DFT results

According to AM05, Ag4HF3 [Pm-3m] (remark: without LO-TO splitting) has a highest Γ-point phonon frequency of 267 cm-1.

According to DFT (LDA), rhombohedral CuKCl2 [R-3m] (remark: without LO-TO splitting) has a highest Γ-point phonon frequency of 444 cm-1.

At the r²SCAN+D3(BJ) level, triclinic Nb2O2IBr3 [P1] (uniaxial [010] strain of +2%) (remark: without LO-TO splitting) shows a highest Γ-point phonon frequency of 487 cm-1.

At the PET-OMat-S (machine-learned potential) level, tetragonal CrVMoTaC2 [P4mm] (remark: without LO-TO splitting) shows a highest Γ-point phonon frequency of 653 cm-1.

At the DFT-r2SCAN level, triclinic WLu5LaO12 [P1] (remark: without LO-TO splitting) shows a highest Γ-point phonon frequency of 797 cm-1.

At the r²SCAN+D3(BJ) level, ZrSSe [P21/m] (-1.5% biaxial strain in the (100) plane) (remark: without LO-TO splitting) shows a highest Γ-point phonon frequency of 326 cm-1.

At the DFT-HSE06 level, HgZnTe2 [I-42d] (remark: without LO-TO splitting) shows a highest Γ-point phonon frequency of 175 cm-1.

At the DFT-PBEsol level, Sr4TeSe3 [P4/mmm] (remark: without LO-TO splitting) shows a highest Γ-point phonon frequency of 162 cm-1.

According to PET-OMAD-S+D3(BJ) (machine-learned potential), tetragonal Ga2SiTe [I-42d] (remark: without LO-TO splitting) has a highest Γ-point phonon frequency of 414 cm-1.

According to DFT-PBEsol, monoclinic TiSrO3 [P21/m] (remark: without LO-TO splitting) has a highest Γ-point phonon frequency of 833 cm-1. Experimentally, TiSrO3 (cubic perovskite, Pm-3m) has a highest zone-centre phonon of 544 cm⁻¹ (single crystal, 300 K, infrared ellipsometry).

According to rVV10, Nb3Se2Te4 [P3m1] (at 4 GPa) (remark: without LO-TO splitting) has a highest Γ-point phonon frequency of 279 cm-1.

At the DFT-PBEsol level, cubic La4O [Pm-3m] (-1.6% equibiaxial strain in (110)) (remark: without LO-TO splitting) shows a highest Γ-point phonon frequency of 313 cm-1.